Simulation summary

Within LDA, HfWO₅ (Pmn2₁) ((010) plane strained biaxially by -1%) is found to have a volume of 14 Å³/atom.
Sc3NSe3 (P-62m) (+1.5% uniaxial strain along [11-20]) was studied in GGA-PBEsol, where its volume equals 20 Å³/atom.
GaN (Fmm2) (at 1.5 GPa) was studied in GFN1-xTB (tight binding), where its volume equals 14 Å³/atom. Experiment gives GaN (P63mc) at ambient pressure a volume of 11.52 Å³/atom (diffraction).
ZrSiC₂ (P6₃mc) was studied in PET-OMAD-S (machine-learned potential), where its volume equals 13 Å³/atom.
InCuO (Cmme) was studied in GGA-PBEsol, where its volume equals 17 Å³/atom.
Within SevenNet-l3i5 (machine-learned potential), Fe₂CoNi (Pmma) ((010) plane strained biaxially by +2%) is found to have a volume of 11 Å³/atom.
cubic rhenium trioxide (Pm-3m) was studied in PET-OMat-S (machine-learned potential), where its volume equals 14 Å³/atom. Experimentally, it has a volume of 13.02 Å³/atom (diffraction).
ZnSnO₂ (P4mm) (under 3 GPa) was studied in rev-vdW-DF2, where its volume equals 15 Å³/atom.
Within LDA, BaCaZr₂O₆ (Fm-3m) is found to have a volume of 14 Å³/atom.
Within r²SCAN, ordered Ge₀.₃₁₂₅Si₀.₆₈₇₅ (Pm) ((010) plane strained biaxially by -1%) is found to have a volume of 21 Å³/atom.
orthorhombic germanium monosulfide ((100) plane strained biaxially by +3.6%) was studied in LDA, where its volume equals 20 Å³/atom. Measurements on unstrained GeS (Pnma) find a volume of 20.48 Å³/atom (diffraction).
Sc3YAlN5 (R3m) was studied in GGA-PBE, where its volume equals 12 Å³/atom.
high quartz (silica) ((10-10) plane strained biaxially by +1.5%) was studied in GGA-PBE, where its volume equals 14 Å³/atom. As measured, unstrained SiO2 (P6222) has a volume of 13.23 Å³/atom (diffraction).
Within PBE+D3(BJ), NbW₃Se₅Te₃ (Cm) ((100) plane strained biaxially by +2%) is found to have a volume of 22 Å³/atom.
Within GGA-PBEsol, Sc₅In₂N₇ (C2/m) ((001) plane strained biaxially by -2.25%) is found to have a volume of 11 Å³/atom.
LuScTa₂O₈ (Cm) (uniaxial strain ε = -2% along [100]) was studied in PW91, where its volume equals 14 Å³/atom.
LiPSe₂ (Cc) was studied in PET-OMat-S (machine-learned potential), where its volume equals 22 Å³/atom.
Within GGA-PBE, HfSnSi₂O₈ (P2) is found to have a volume of 11 Å³/atom.
Within GGA-PBE, ordered Ga₀.₅Al₀.₅Sb (R3m) is found to have a volume of 30 Å³/atom.
Within PBE+D3(BJ), ordered Al₀.₂₅Ga₀.₇₅P (P-43m) ((001) plane strained biaxially by +3%) is found to have a volume of 21 Å³/atom.
AlB₅N₄P₂ (Amm2) was studied in rev-vdW-DF2, where its volume equals 12 Å³/atom.
Within PET-OMat-S (machine-learned potential), ordered Sr₀.₂₅Ca₀.₇₅Si₂ (C222) (uniaxial strain ε = -1.2% along [010]) is found to have a volume of 21 Å³/atom.
Within optB88-vdW, AlB7P8 (Imm2) (at 0.5 GPa) is found to have a volume of 17 Å³/atom.
copper indium diselenide (P3m1) was studied in GGA-PBE, where its volume equals 25 Å³/atom. As measured, CuInSe2 (I-42d) has a volume of 24.24 Å³/atom (diffraction).